DFT results

crystal & symmetry & system & lab value & functional & remark & result \\
\hline
gurimite (barium orthovanadate) & - & Y-for-vanadium substitution, site fraction 1/4 & undoped Ba3V2O8 (rhombohedral, R-3m): optical gap 4.0 eV (fundamental absorption boundary, optical absorption) & GW (G0W0@PBE) & - & calculated widest gap near the Fermi level 5.738 eV; calculated gap between filled and empty levels 5.738 eV \\
Mn$_2$HfWO$_8$ & Cmmm, No. 65 & S-for-O substitution (next to 2 Mn and 1 W), site fraction 1/16 & - & SCAN+rVV10 & not the ground state & calculated widest gap near the Fermi level 0.874 eV; calculated gap between filled and empty levels 0.874 eV \\
B$_5$N$_3$P$_2$ & R3m, No. 160 & - & - & HSE12 & - & calculated widest gap near the Fermi level 1.100 eV; calculated gap between filled and empty levels 1.100 eV \\
BaSrHgSn & F-43m, No. 216 & - & - & r2SCANh & - & calculated widest gap near the Fermi level 0.586 eV; calculated gap between filled and empty levels 0.586 eV \\
InGa7P2As6 & P1 & neutral Ga-on-P antisite (site 2 of 2), 32-atom cell & - & mTASK & - & calculated widest gap near the Fermi level 0.949 eV; calculated gap between filled and empty levels 0.000 eV \\
GaAl3P2As2 & Cmm2 & neutral P vacancy, 32-atom cell & - & PBEsol & - & calculated widest gap near the Fermi level 0.629 eV; calculated gap between filled and empty levels 0.000 eV \\
cubic STO & Pm-3m, No. 221 & Zr-for-Sr substitution, doped with 25% zirconium & undoped SrTiO3 (Pm-3m): band gap 3.31 eV (powder, diffuse reflectance) & HSE06 & doubtful: the cells may differ in a second way, such as a distortion that only some of them made, so their differences needn't come from the stated change & calculated widest gap near the Fermi level 2.859 eV; calculated gap between filled and empty levels 0.304 eV; net spin moment of the cell 2 μB; largest spin moment on one atom 0.605 μB \\
CuInSiTe4 & I-4 & - & - & HISS & - & calculated widest gap near the Fermi level 2.131 eV; calculated gap between filled and empty levels 2.131 eV \\